At the DFT (LDA) level, Sc$_2$Ba$_2$O$_5$ in P4/mmm, No. 123 (at 6 GPa) shows a cell volume per atom of 14 Å³/atom.

At the PET-OMat-S (machine-learned potential) level, TaRuCoCu in F-43m shows a cell volume per atom of 14 Å³/atom.

At the PET-MAD-S 1.6 (machine-learned potential) level, PdFrH$_2$ in Cmcm, No. 63 (remark: doubtful: it relaxed to a cell whose proportions differ from the given one's by over 8%) shows a cell volume per atom of 24 Å³/atom.

At the MACE-MPA-0 (machine-learned potential) level, AlGaCu in I4mm, No. 107 shows a cell volume per atom of 15 Å³/atom.

At the HISS level, MoWGe2Si2 in C2/m shows a cell volume per atom of 14 Å³/atom.

At the DFT (LDA) level, InHgBi2Sb2 in Pm shows a cell volume per atom of 29 Å³/atom.

According to DFT (r2SCAN), Co$_2$Ta in Cmmm, No. 65 has a cell volume per atom of 12 Å³/atom. As measured, Co2Ta (Fd-3m) has a volume of 12.59 Å³/atom (diffraction).

At the HSE06+D3 level, ordered BeTe$_{0.25}$S$_{0.75}$ in Pm, No. 6 shows a cell volume per atom of 18 Å³/atom.